| Formula | Symmetry | Case | experimental value | Method | Remark | Result |
|---|---|---|---|---|---|---|
| Ni2GeSi | P21/m, monoclinic | (0 1 0) face, 10.1 Å slab | - | DFT-PBEsol | - | mean density of states in a window of roughly ±0.2 eV centred on EF 0.395 states/eV per atom |
| Ga3Te2Se | - | two-dimensional (2D) nanosheet | - | DFT (LDA) | - | electron affinity (EA) 3.74 eV |
| TiNiGe2 | Pmn21 | (100) surface, 7.7 Å film | - | optB88-vdW | - | calculated bandgap energy 0.00 eV |
| YSbI6 | R3, rhombohedral | two-dimensional (2D) nanosheet, 1L nanosheet | - | r2SCAN+D3(BJ) | - | energy of cleavage 0.17 J/m^2 |
| SrBaF4 | P4/mmm, tetragonal | - | - | DFT (LDA) | - | maximum zone-centre phonon frequency ω_max of the modelled cell 360.7 cm^-1 |
| In2AlSrLiP4 | P-42m, tetragonal | - | - | PET-OMat-S (machine-learned potential) | - | formation enthalpy -0.49 eV atom⁻¹ |
| FeAuSe2 | R3m, rhombohedral | - | - | SevenNet-0 (machine-learned potential) | - | atomic volume 23.5 Å³/atom |
| Ga3As2Sb | Imm2, orthorhombic | - | - | DFT-r2SCAN | doubtful: it includes the strain energy of another functional's geometry | formation enthalpy -0.36 eV atom⁻¹ |
| MnVN2 | R-3m | (11-20) surface, 7.2 Å film | - | DFT-PBE | - | E_vac − EF 4.14 eV |
| ScRbO2 | P63/mmc, hexagonal | (11-20) face, 8.2 Å slab | - | DFT-r2SCAN | doubtful: it includes the strain energy of another functional's geometry | E_surf 0.88 J/m^2 |
| elemental silicon | C2/m, monoclinic | - | Si (α): density 2.33 g/cm³ (298 K) | DFT-PBEsol | - | a-axis length 13.81 Å; lattice constant b 3.849 Å; unit cell dimension c 6.330 Å; calculated density 2.232 g/cm3; mean distance to the closest neighbouring atom 2.339 Å; β angle of the conventional unit cell 96.73 deg |
| Sn2HfBa3O9 | P4/mmm, tetragonal | neutral H at an interstitial site (H_i), 30-atom supercell, referenced to the pure elements | - | DFT-PBEsol | - | defect formation enthalpy ΔHf 1.50 eV |
| NiAs-type chromium monoantimonide | - | (11-20) face, 3.9 Å slab | - | DFT-PBEsol | - | mean density of states in a window of roughly ±0.2 eV centred on EF 0.465 states/eV per atom; electron spin polarization in an energy window around EF 74.52 %; largest local magnetic moment (spin contribution) 3.133 μB |
| alpha-SnSe | Pnma | sheet, 4 layers | SnSe (orthorhombic (GeS-type, Pnma)): ionisation energy 4.92 eV ((100) face, XPS secondary cut-off) | DFT-PBE | - | IP 4.28 eV |
| lithium aluminium oxide | P41212, tetragonal | neutral H at an interstitial site (H_i), 32-atom supercell, referenced to the pure elements | - | DFT-r2SCAN | doubtful: it includes the strain energy of another functional's geometry | defect formation enthalpy ΔHf 4.02 eV |
| In2NP | P3m1, trigonal | (11-20) face, 5.7 Å slab | - | DFT-PBEsol | - | electron affinity (EA) 4.62 eV |